DFT results

PET-OMat-S (machine-learned potential) run on Zn4TaNbN6 (C2, no. 5) finished: ΔEf = -0.47 eV atom⁻¹
DFT (r2SCAN) run on ZnZr3 (P-6m2) finished: ΔEf = 0.03 eV atom⁻¹
AM05 run on Pd5InP (P4/mmm, no. 123) finished: ΔEf = -0.61 eV atom⁻¹
MS2 run on InGaAl2P2Sb2 (P2, no. 3) finished: ΔEf = -0.27 eV atom⁻¹
LAK run on Zr2Co (I4/mcm) (remark: doubtful: it includes the strain energy of another functional's geometry) finished: ΔEf = -0.02 eV atom⁻¹ [measured: formation enthalpy -79.3 kJ/mol (by direct synthesis calorimetry)]
MS2 run on Cs2CaO2 (P-3m1, no. 164) (remark: doubtful: it includes the strain energy of another functional's geometry) finished: ΔEf = -1.66 eV atom⁻¹
DFT (PBEsol) run on Ta3PtB4 (Pmmm, no. 47) finished: ΔEf = -0.74 eV atom⁻¹
PET-OMat-S (machine-learned potential) run on HgZn3Se3Te (P3m1, no. 156) finished: ΔEf = -0.49 eV atom⁻¹
DFT (PBEsol) run on WRu2Li (Fm-3m) finished: ΔEf = -0.01 eV atom⁻¹
DFT (PBEsol) run on LaAlTa2O8 (Imm2, no. 44) finished: ΔEf = -2.97 eV atom⁻¹
DFT (PBEsol) run on FeGa2Se4 (I-4, no. 82) finished: ΔEf = -0.40 eV atom⁻¹
DFT (r2SCAN) run on MgAs2 (P21/m, no. 11) finished: ΔEf = -0.20 eV atom⁻¹
hybrid DFT (HSE06) run on InPS2Se2 (P1, no. 1) finished: ΔEf = -0.40 eV atom⁻¹
rVV10 run on YSeI (Pmmn, no. 59) finished: ΔEf = -1.86 eV atom⁻¹
optPBE-vdW run on Ti6Si2C (P4/mmm) finished: ΔEf = -0.53 eV atom⁻¹
RPA@r2SCAN run on BiSe2 (bismuth diselenide) (P-1, no. 2) (remark: doubtful: it includes the strain energy of another functional's geometry) finished: ΔEf = -0.28 eV atom⁻¹
PBEsol+D3 run on CaCuSb (P63/mmc, no. 194) finished: ΔEf = -0.69 eV atom⁻¹
optPBE-vdW run on TaZrN (P4/nmm, no. 129) finished: ΔEf = -0.79 eV atom⁻¹
r2SCAN+rVV10 run on CoNiAu2Sn8 (I4/mmm) finished: ΔEf = -0.05 eV atom⁻¹
r2SCAN+SOC run on ScMgAu2 (P4/mmm, no. 123) finished: ΔEf = -0.78 eV atom⁻¹
DFT (LDA) run on Ga2AlB2P5 (R3m, no. 160) (remark: doubtful: it includes the strain energy of another functional's geometry) finished: ΔEf = -0.22 eV atom⁻¹
DFT (PBEsol) run on CuAl4Si (R-3m, no. 166) finished: ΔEf = -0.04 eV atom⁻¹
OFR2 run on LiTi2As3 (P-4m2, no. 115) finished: ΔEf = -0.69 eV atom⁻¹
MACE-MPA-0+D3(BJ) (machine-learned potential) run on PbZn3Te4 (R3m) finished: ΔEf = -0.29 eV atom⁻¹
DFT (r2SCAN) run on ZnYGaSn (Pmmm, no. 47) finished: ΔEf = -0.46 eV atom⁻¹
OFR2 run on W4Si3Ge (C2/m, no. 12) (remark: doubtful: it includes the strain energy of another functional's geometry) finished: ΔEf = 0.13 eV atom⁻¹
DFT (LDA) run on KZnP (P63/mmc) finished: ΔEf = -0.49 eV atom⁻¹
vdW-DF-cx run on Ni2GeS4 (I-42m, no. 121) (remark: doubtful: it includes the strain energy of another functional's geometry) finished: ΔEf = -0.37 eV atom⁻¹
DFT (r2SCAN) run on BaN2 (barium pernitride) (C2/c, no. 15) finished: ΔEf = -0.66 eV atom⁻¹ [measured: formation enthalpy -172 kJ/mol]
DFT (r2SCAN) run on Zn2HgS3 (I212121) finished: ΔEf = -0.57 eV atom⁻¹
DFT (PBEsol) run on TaNb2Ti2N5 (P3m1) finished: ΔEf = -1.44 eV atom⁻¹
RPA@r2SCAN run on RbSnAs (R3m, no. 160) finished: ΔEf = -0.45 eV atom⁻¹